DFT results

| Crystal | Space group | Functional | Result | measured |
|---|---|---|---|---|
| La5YS6 | C2/m | r2SCAN | absorption cross section per particle volume (C_abs/V) for a small sphere immersed in water, 400 to 700 nm 50 μm²/μm³; absorption cross section per particle volume (C_abs/V) for a small sphere immersed in water, 700 to 1350 nm 8.9 μm²/μm³ | - |
| Au14SnSb | Amm2 | r2SCAN | total DOS at the Fermi energy calculated with SOC 0.32 per eV per atom | - |
| SrCa2WN4 | Pmn21 | r2SCAN | shear modulus 28.0 GPa; elastic modulus (E) 75.7 GPa; Poisson's ratio ν 0.35; density 4.83 g/cm^3; bulk modulus of elasticity 76.3 GPa; universal anisotropy 1.8 | - |
| TlCuTe | P-6m2 | r2SCAN+rVV10 | free-carrier plasma frequency 1.78 eV; r.m.s. Fermi speed 4.31 ×10⁵ m/s; ρ_0 × λ 76.7 ×10⁻¹⁶ Ω m²; minimum plasma frequency 1.36 eV; largest principal plasma frequency 1.96 eV; ρλ product along the best axis 59.0 ×10⁻¹⁶ Ω m² | - |
| CeTh2O6 | P-3m1 | r2SCAN | Ce 5d electron count per atom (filled states) 1.3; occupied Ce 5d band centre relative to the VBM -2.40 eV; Ce 4f electron count per atom (filled states) 0.9; occupied Ce 4f band centre relative to the VBM -0.93 eV; Th 6d electron count per atom (filled states) 1.3; occupied Th 6d band centre relative to the VBM -2.56 eV | - |
| Ba(VO)2(PO4)2 | P21/c | r2SCAN+U | O 2p electron count per atom (filled states) 5.0; occupied O 2p band centre relative to the VBM -4.03 eV | - |
| Rh2Pd3Pt3 | Immm | r2SCAN | total DOS at the Fermi energy calculated with SOC 1.14 per eV per atom | - |
| ZrSe2 | R-3m | HSE06 | calculated band gap 0.89 eV | ZrSe2 (1T, P-3m1): band gap = 1.2 eV |
| TlAg2CoF8 | P2/m | r2SCAN+U | Co NQCC (absolute value) 120 MHz; highest ν_NQR(Co) 25.8 MHz | - |
| TaNbMnB4 | Imm2 | r2SCAN | second-order elastic constant C44 207 GPa; second-order elastic constant C55 200 GPa; second-order elastic constant C66 251 GPa | - |
| Ca2CeZrN4 | P2/m | r2SCAN | heat of formation -1.62 eV per atom | - |
| Fe4Ti2O9 | P-1 | r2SCAN+U shifted to the HSE06 gap | refractive index extrapolated to infinite wavelength 2.45; ion-clamped dielectric constant 5.98; index of refraction n for 589 nm light 2.24; birefringence Δn at long wavelengths 0.251; Δn(589 nm) 0.494; direct-transition absorption onset at α = 1 × 10⁴ cm⁻¹ 1.52 eV | - |